Simulation summary

At the DFT (PBEsol) level, Ge7 Pb1 (space group P3m1) shows an atomic volume of 25 Å^3/atom.
At the DFT (PBE) level, O6 Sn1 Sr2 Zr1 (space group I4/m) (+2% biaxial strain in the (110) plane) shows an atomic volume of 15 Å^3/atom.
According to DFT (PBEsol), K1 La1 O6 Ru2 (space group I-42m) (-1.5% biaxial strain in the (001) plane) has an atomic volume of 12 Å^3/atom.
At the DFT (r2SCAN) level, La2 O6 Ru1 Ti1 (space group P4/mmm) (at 6 GPa) shows an atomic volume of 12 Å^3/atom.
According to r2SCAN+rVV10, MgCo2O4 (magnesium cobaltite) (space group Pmmn) (-3.6% biaxial strain in the (100) plane) has an atomic volume of 9 Å^3/atom.
At the PET-OMat-S (machine-learned potential) level, Ge3 Ni8 Si1 (space group P-6m2) (at 12 GPa) shows an atomic volume of 11 Å^3/atom.
At the DFT (PBE) level, Al4 La1 Y1 (space group F-43m) shows an atomic volume of 21 Å^3/atom.
Measurements on unstrained ZrTiSe4 (P2/m) find a volume of 23.13 Å³/atom (diffraction). According to PBE+D3(BJ), ZrTiSe4 (space group P2/m) (-1.5% biaxial strain in the (100) plane) has an atomic volume of 22 Å^3/atom.
In the lab, unstrained Nb2O2F3 (C2/c) shows a volume of 12.79 Å³/atom (296 K, diffraction). According to DFT (PBEsol), Nb2O2F3 (space group C2/c) (+3% biaxial strain in the (001) plane) has an atomic volume of 13 Å^3/atom.
At the PET-OMat-S (machine-learned potential) level, C3 Nb1 Ta2 (space group C2/m) (+0.8% uniaxial strain along [001]) shows an atomic volume of 11 Å^3/atom.
At the DFT-LDA level, Cd4 Hg2 S1 Se5 (space group P3m1) (+1% uniaxial strain along [0001]) shows an atomic volume of 27 Å^3/atom.
According to DFT (PBEsol), Al1 Nb4 Te8 (space group F-43m) (+1.5% biaxial strain in the (111) plane) has an atomic volume of 26 Å^3/atom.
According to DFT (PBEsol), As1 Bi1 Ga2 (space group P3m1) has an atomic volume of 27 Å^3/atom.
Measurements on Rb2KScF6 (Fm-3m) find a volume of 18.34 Å³/atom (300 K, diffraction). At the MACE-MPA-0 (machine-learned potential) level, cubic Rb2KScF6 shows an atomic volume of 19 Å^3/atom.
At the DFT-LDA level, FeNi3CuAl3 (space group P4mm) shows an atomic volume of 11 Å^3/atom.
At the EAM (force field) level, L12 CuNi3 (at 6 GPa) shows an atomic volume of 11 Å^3/atom.